First-principles data

## MnPt7 in I4/mmm, +0.5% uniaxial strain along [110]
r2SCAN results
net spin moment: 0.67 μB per atom

## orthorhombic In<sub>7</sub>Ni<sub>2</sub>Ca<sub>3</sub> in Cmmm, #65
PBE results
enthalpy of formation: -0.33 eV atom⁻¹

## Cr3Au5 in Cmmm
PET-OMat-S (machine-learned potential) results
remark: not the ground state
B<sub>0</sub>: 118 GPa

## tetragonal NaHTe in P4/nmm, #129
rev-vdW-DF2 results
volume: 26.0 A^3/atom

## beta-gallium(II) sulfide, at 1 GPa
r2SCAN+D3(BJ) results
theoretical lowest direct bandgap: 2.168 eV
measured: GaS (P63/mmc) at ambient pressure: smallest direct gap 3.05 eV

## orthorhombic red lead (Pb<sub>3</sub>O<sub>4</sub>) in Pbam, #55, under uniaxial strain of +0.5% in the [100] direction
HSEsol+SOC results
theoretical bandgap energy: 1.94 eV
measured: unstrained Pb3O4 (red lead, P42/mbc): band gap 2.25 eV

## rock-salt cadmium oxide
LDA results
average DOS within approximately ±0.2 eV of the Fermi level: 0.218 states/eV per atom
⟨v<sub>F</sub>⟩: 2.323 10⁵ m/s

## Ge<sub>2</sub>Bi<sub>2</sub>Te<sub>5</sub>, 2D slab
HSE12s results
electron affinity: 4.18 eV